Computed values

Calculations on Au9CuMg2 [P4/mmm] with r2SCAN yield a volume of 16.9 Å3/atom.

Calculations on Ir4Mg8Ca [I4/mmm] with r2SCAN yield a volume of 18.3 Å3/atom.

With r²SCAN+U, we obtain for MnSb2O6 (manganese(II) antimonate) [P321] a volume of 11.9 Å3/atom. In experiments on MnSb2O6 (P321), the volume is 11.73 Å³/atom (diffraction).

With r2SCAN, we obtain for Sc3ON2 [Immm] a volume of 11.2 Å3/atom.